DFT results

HSE06+D3 gives C<sub>2</sub>H<sub>6</sub>N<sub>4</sub>Se<sub>2</sub> (space group P2<sub>1</sub>/c) (external pressure of 1.5 GPa) an a-axis lattice constant of 6.259 angstrom, a length of lattice vector b of 4.548 angstrom, a length of lattice vector c of 11.65 angstrom, a ρ<sub>calc</sub> of 2.736 g cm⁻³, a mean NN distance of 1.181 angstrom and a min. H–1NN distance of 1.021 angstrom.
r2SCAN predicts that Mn<sub>8</sub>Ge (space group I4/mmm) has an a-axis lattice constant of 7.450 angstrom, a length of lattice vector c of 3.512 angstrom, a ρ<sub>calc</sub> of 8.725 g cm⁻³ and a mean NN distance of 2.357 angstrom.
r2SCAN predicts that NbVN<sub>2</sub> (space group Pmm2) has an a-axis lattice constant of 2.769 angstrom, a length of lattice vector b of 2.860 angstrom, a length of lattice vector c of 4.922 angstrom, a ρ<sub>calc</sub> of 7.321 g cm⁻³, a mean NN distance of 2.132 angstrom and a min. N–1NN distance of 2.108 angstrom.
HSE06+D3 gives WSSe (space group P3m1) ((0001) in-plane biaxial strain of -0.75%) an a-axis lattice constant of 3.180 angstrom, a length of lattice vector c of 19.42 angstrom, a ρ<sub>calc</sub> of 8.637 g cm⁻³, a mean NN distance of 2.443 angstrom, a min. S–1NN distance of 2.392 angstrom and a maximum distance from S to its first-shell neighbors of 2.399 angstrom.
PBEsol gives EuPd<sub>5</sub> (space group P6/mmm) ((0001) in-plane biaxial strain of -0.5%) an a-axis lattice constant of 5.260 angstrom, a length of lattice vector c of 4.397 angstrom, a ρ<sub>calc</sub> of 10.78 g cm⁻³, a mean NN distance of 2.712 angstrom, a min. Pd–1NN distance of 2.630 angstrom and a maximum distance from Pd to its first-shell neighbors of 2.672 angstrom.
PBEsol gives ScMnRh<sub>2</sub> (space group P4/mmm) an a-axis lattice constant of 4.337 angstrom, a length of lattice vector c of 3.126 angstrom, a ρ<sub>calc</sub> of 8.634 g cm⁻³ and a mean NN distance of 2.673 angstrom.
r2SCAN+rVV10 predicts that MoReTe<sub>4</sub> (space group P-6m2) (external pressure of 6 GPa) has an a-axis lattice constant of 3.496 angstrom, a length of lattice vector c of 13.11 angstrom, a ρ<sub>calc</sub> of 9.480 g cm⁻³, a mean NN distance of 2.681 angstrom, a min. Re–1NN distance of 2.662 angstrom and a maximum distance from Re to its first-shell neighbors of 2.662 angstrom.
PBEsol gives cubic double perovskite barium yttrium niobate (uniaxially strained by +1% along [111]) an a-axis lattice constant of 8.417 angstrom, a ρ<sub>calc</sub> of 6.154 g cm⁻³, a mean NN distance of 2.207 angstrom, a min. O–1NN distance of 1.989 angstrom, a maximum distance from O to its first-shell neighbors of 2.219 angstrom and an average transverse strain of -0.304 %. Experimentally, unstrained Ba2YNbO6 (Fm-3m) has a = 8.441 Å (X-ray powder diffraction). Experimentally, unstrained Ba2YNbO6 (Fm-3m) has a density of 6.11 g/cm³.